MoW2O9 [Cmmm] was studied in DFT (PBE), where its K_0 equals 172 GPa. a (110)-oriented IrNiCuAl3 surface [P4mm] (d_slab = 4.2 Å) was studied in DFT (PBE), where its specific surface energy equals 1.52 J/m^2. WSnTeSe3 [C2/m] was studied in optB88-vdW, where its DOS within ~0.4 eV of E_F equals 0.479 states/eV per atom. Al5GaN4AsP [P3] was studied in GW (G0W0 from PBE), where its calculated E_gap equals 1.70 eV. Within DFT (PBEsol), an In_Cu center in petříčekite (copper diselenide) (substituted fraction x = 1/8) is found to have an energy of substitution of -0.48 eV. Within r2SCAN meta-GGA, a neutral H interstitial in alpha-LiGaO2 [R-3m] (28-atom cell, from the pure elements) (remark: doubtful: it includes the strain energy of another functional's geometry) is found to have a formation energy of 4.03 eV. InGa4P5 [R3m] was studied in MACE-MPA-0 (machine-learned potential), where its G_H equals 38.85 GPa, its Young's modulus E in the Hill approximation equals 99.60 GPa, its elastic stiffness constant C11 equals 131.1 GPa, its elastic stiffness constant C12 equals 49.50 GPa, its elastic stiffness constant C13 equals 44.93 GPa and its elastic stiffness constant C33 equals 144.2 GPa. A Ge_Si center (6-fold site) in NbReSi [P31m] (substituted fraction x = 1/9) was studied in r2SCAN meta-GGA, where its DOS within ~0.4 eV of E_F equals 0.445 states/eV per atom. Within DFT (PBE), a (101)-oriented t-hafnia surface (d_slab = 8.8 Å) is found to have a calculated E_gap of 4.24 eV. In experiments on bulk HfO2 (monoclinic, P21/c), the band gap is 5.7 eV. a (100)-oriented MgZn4O5 surface [C2/m] (d_slab = 8.7 Å) was studied in r2SCAN meta-GGA, where its calculated E_gap equals 0.00 eV. As measured, Mg0.2Zn0.8O (wurtzite, P63mc) has a band gap of 3.58 eV (film, 300 K, UV-Vis transmittance and reflectance). Within DFT (PBEsol), a (11-20)-oriented Ag2LiCl2Br surface [P3m1] (d_slab = 7.7 Å) is found to have a valence band maximum below the vacuum level of 6.21 eV. Within HSE06@PBE, a (010)-oriented Pb3Se2Te surface [P21/m] (d_slab = 6.6 Å) is found to have a calculated E_gap of 0.95 eV.